Calculated properties

SrLaAlO₄ (No. 107) was studied in r2SCAN meta-GGA, where its volume equals 12.7 Å³/atom.

SrYS₂ (No. 129) was studied in GGA-PBE, where its volume equals 24.1 Å³/atom.

Within r2SCAN meta-GGA, Y₂PSe (No. 141) is found to have a volume of 23.4 Å³/atom.

Within r2SCAN meta-GGA, ScB₂C₂ (No. 26) is found to have a volume of 9.8 Å³/atom.

Within r2SCAN+rVV10, K3Ag2Cl5 (Imm2) is found to have a volume of 26.1 Å³/atom.

Within r2SCAN meta-GGA, Sr₂SiP₄ (No. 122) is found to have a volume of 23.9 Å³/atom.

Within r2SCAN meta-GGA, YIr₃GaSi (No. 51) is found to have a volume of 16.6 Å³/atom.

Li₄TeO₅ (No. 87) was studied in HSE06 hybrid DFT, where its volume equals 9.4 Å³/atom. In experiments on Li4TeO5 (P-1), the volume is 9.12 Å³/atom (diffraction).

Within r2SCAN meta-GGA, InSbSe₂ (No. 160) is found to have a volume of 29.1 Å³/atom.

Within r2SCAN+D4, CuNbBr₃Cl₃ (No. 146) is found to have a volume of 26.6 Å³/atom.

Within r2SCAN+rVV10, InAlAs2 (R3m) is found to have a volume of 25.3 Å³/atom.

Within r2SCAN+rVV10, SbF₃ (No. 11) is found to have a volume of 15.2 Å³/atom. Experimentally, SbF3 (Ama2) has a volume of 16.76 Å³/atom (diffraction).